Calculated properties

PdAuPb in Pnma, #62 by r2SCAN -> heat of formation -0.12 eV/atom
HoTaOsIr in F$\bar{4}$3m, #216 by PBE -> heat of formation -0.33 eV/atom
SrGe$_{2}$O$_{5}$ in Cmce, #64 by HSE06 -> heat of formation -2.09 eV/atom
Tl$_{2}$TeI$_{6}$ in P4/mnc, #128 by r2SCAN+rVV10 -> heat of formation -0.40 eV/atom
ThIn in I4/mmm by PBEsol -> heat of formation -0.32 eV/atom
3R-MoTe$_{2}$ by r2SCAN+rVV10 -> heat of formation -0.30 eV/atom; vs measured: MoTe2 (P21/m): formation enthalpy = -84 kJ/mol (powder, 298.15 K, quoted from O'Hare and Hope)
Sr$_{2}$FeSb$_{4}$ in C2, #5 by r2SCAN -> heat of formation -0.58 eV/atom
KFeAs in P4/nmm, #129 by PBE -> heat of formation -0.28 eV/atom